According to PBE+D3(BJ), substitutional P on the S site (site 3 of 4) in WMoS4 (tungsten molybdenum sulfide) (P-3m1) (1 in 32) has a substitutional energy of 1.83 eV.
According to SCC-DFTB (tight binding), the (0001) surface of 4H hexagonal silver (12.1 Å film) has a surface energy γ of 1.07 J/m². Measurements on Ag (Fm-3m) find a mean surface energy of 1.14 J/m² (crystal-vapour).
At the LDA level, neutral antisite In on the As sublattice (site 1 of 2) in In5P2As2Sb (Cm) (30-atom cell, from the pure elements) shows a defect formation energy of 2.01 eV.
At the PW91 level, the (0001) surface of AuAg3 (P63/mmc) (9.6 Å film) (remark: doubtful: it includes the strain energy of another functional's geometry) shows a surface energy γ of 0.71 J/m².
At the SevenNet-0 (machine-learned potential) level, Nb3Bi (Pm-3n) shows a volume per atom of 19.7 A^3/atom.
According to SCAN, substitutional Ge on the Al site in a sheet of AlN (aluminum nitride) (1 in 16) (remark: doubtful: it includes the strain energy of another functional's geometry) has a substitutional energy of 4.01 eV.
According to r²SCAN, zinc-blende FeN (F-43m) has a volume per atom of 9.2 A^3/atom. When FeN (F-43m) is measured, the volume is 9.99 Å³/atom (diffraction).
According to PW91, the (10-10) surface of In5AlN6 (indium aluminum nitride) (P31m) (5.2 Å film) has an ionization potential of 5.02 eV.
According to GGA-PBE, Ti2CN (P-3m1) has an average DOS within approximately ±0.4 eV of the Fermi level of 0.409 states/eV per atom.
At the r²SCAN level, the (11-20) surface of Cd4HgS5 (cadmium mercury sulfide) (R3m) (6.2 Å film) shows a computed Eg (direct) of 1.876 eV.
According to HSE06@PBE, Sn3GeO8 (Cmmm) has a computed largest Eg near the Fermi energy of 2.303 eV and a computed energy gap between occupied and unoccupied states of 2.303 eV.
According to GGA-PBEsol, substitutional N on the O site in quartz (silica) (P3221) (16.7% N) (remark: doubtful) has a maximum atom-resolved spin moment of 0.514 μB.